AlGa2InO6 [R3] / LDA / CBM effective mass: 0.26 m₀
Zn4RbAs3 [P4/mmm], -1.6% uniaxial strain along [110] / PBEsol / mean atomic volume: 21.7 Å3/atom [experiment: unstrained Zn4RbAs3 (P4/mmm): volume = 22.52 Å³/atom (200 K, diffraction)]
Sn2LaKO6 [P4/mmm], +2.4% biaxial strain in the (001) plane / HSE06@PBE / calculated minimum direct energy gap: 3.341 eV
CdZnSSe [Pm], +2% uniaxial strain along [010] / PET-OMAD-S+D3(BJ) (machine-learned potential) / strain energy: 1.702 meV/atom / uniaxial tensile stress (negative in compression): 1.206 GPa